First-principles data

With HSE06, we obtain for calcium ferrite-type Al2CaO4 a cell volume per atom of 9 Å^3/atom. As measured, Al2CaO4 (P21/c) has a volume of 12.73 Å³/atom (diffraction).